Calculated properties

Formula	Space group	Case	Method	Remark	Result	experiment
titanium dioxide	P3221	(0001) plane strained biaxially by -0.75%	DFT-PBEsol	-	ε_zz (z normal to the (0001) plane) 0.991 %	-
H2NiO2	P-3m1	at 0.5 GPa	B3LYP	-	magnetic moment per atom 0.40 μB per atom	-
Zr3S4	Cmmm	(100) plane strained biaxially by -1.5%	DFT-PBE	-	volume 19.4 Å³/atom	-
Ba8Sb4OH2	I4/mmm	-	DFT-PBEsol	doubtful	cell length a 5.134 Å	a = 5.153, c = 37.917 Å (X-ray diffraction)
2H delafossite copper indium oxide	-	-	MACE-MPA-0 (machine-learned potential)	without LO-TO splitting	maximum zone-center phonon frequency (no LO-TO splitting) 638 cm⁻¹	CuInO2 (3-layer polytype, R-3m): highest zone-centre phonon 678 cm⁻¹ (powder, Raman)
CsRbZrF6	P-3m1	+1.5% strain applied along the [1-100] axis	rSCAN	-	calculated VBM–CBM gap 7.63 eV	-
rock-salt PbTe	Fm-3m	-	GW (G₀W₀@PBE)	-	calculated VBM–CBM gap 1.13 eV	band gap 0.32 eV (298 K)
MgCuPI	P4/mmm	keeping the MgCuPBr lattice	DFT (r2SCAN)	-	DOS within ~0.2 eV of E_F 0.530 states/eV per atom	-
Bi2MnFeO6	R3	(0001) plane strained biaxially by -1.5%	DFT-PBEsol	-	ε_zz (z normal to the (0001) plane) 1.933 %	-
Ga2SeS	R3m	-	PBE+D3(BJ)	-	formation energy per atom -0.63 eV atom⁻¹	-
Pb3HgMgTe5	R3m	+0.8% strain applied along the [0001] axis	DFT-PBE	-	cell length a 4.496 Å; cell length c 55.65 Å; crystallographic density D_x 7.590 g/cm3; mean nearest-neighbour distance 3.145 Å; minimum first-shell coordination distance d_min of Pb 3.238 Å; maximum first-shell bond length around lead 3.307 Å	-
GeSi2O6	C222	-	rigid-ion Morse (force field)	-	volume 14.9 Å³/atom	-
barium orthotitanate	I4/mmm	-	optB88-vdW	-	compression modulus 106 GPa	-
GdCuS2	P21/c	-	PBE+U	-	formation energy per atom -1.61 eV atom⁻¹	-
In3GaSe2S2	P3m1	(0001) plane strained biaxially by +1.5%	SCAN	-	calculated VBM–CBM gap 0.40 eV	-
CuInF4	Cmmm	+5.4% shear strain between [010] and [100]	PBE+U	-	magnetic moment per atom 0.02 μB per atom	-
BaSrZr2O6	P4/mmm	(110) plane strained biaxially by -0.8%	MACE-MPA-0+D3(BJ) (machine-learned potential)	-	volume 14.7 Å³/atom	-
Ni2PI	P-6m2	-	PET-OMat-S (machine-learned potential)	-	formation energy per atom -0.06 eV atom⁻¹	-
germanium diselenide	-	atomically thin sheet	PET-MAD-S 1.6 (machine-learned potential)	-	lowest zone-center optical phonon frequency (negative if imaginary) 84.36 cm⁻¹	-
MoNi	P4/mmm	(001) plane strained biaxially by -0.8%	rSCAN	-	DOS within ~0.2 eV of E_F 0.994 states/eV per atom; average Fermi velocity 4.146 10⁵ m/s	-
titanium monosulfide	P63/mmc	(0001) plane strained biaxially by +0.75%	PET-OMAD-S (machine-learned potential)	-	lowest zone-center optical phonon frequency (negative if imaginary) 236.0 cm⁻¹	-
InGaTe2	I222	-	DFT-PBEsol	-	cell length a 6.844 Å; b-axis lattice constant 8.133 Å; cell length c 8.198 Å; crystallographic density D_x 6.401 g/cm3; mean nearest-neighbour distance 2.864 Å; minimum first-shell coordination distance d_min of Te 2.667 Å	-
HfSeTe	-	atomically thin sheet	DFT-PBE	doubtful	electron work function 4.74 eV	-
Sc2CoGa8	P4/mmm	-	DFT-PBE	-	largest on-site spin moment 0.000 Bohr magnetons	-
rock-salt HfC	Fm-3m	-2% biaxial strain in the (001) plane	DFT-PBEsol	-	volume 11.8 Å³/atom	-
HgCdSeTe	Pmm2	on the lattice of HgZnSeTe	DFT-PBE	without LO-TO splitting	maximum zone-center phonon frequency (no LO-TO splitting) 194 cm⁻¹	-
CaFeOS	Cmc21	at 2 GPa	DFT-PBE	-	volume 16.4 Å³/atom	CaFeOS (P63mc) at ambient pressure: volume 17.29 Å³/atom (293 K, diffraction)
Ge3Si3N8	C2	-	LAK	-	m_e* 0.36 mₑ	-
In4SbAs2P	P-42m	-	PET-OMat-S (machine-learned potential)	-	volume 30.5 Å³/atom	-
silicon carbide	P-6m2	-	DFT-PBE	-	formation energy per atom 1.03 eV atom⁻¹	SiC (phase not stated): formation enthalpy -65.3 kJ/mol, or -0.338 eV/atom (298 K)
In2O2ClBr	Pmm2	-	PBE+D3(BJ)	-	m_e* 0.29 mₑ	-
rock salt potassium hydride	-	-	PET-OMAD-S (machine-learned potential)	-	volume 22.0 Å³/atom	volume 23.15 Å³/atom (diffraction)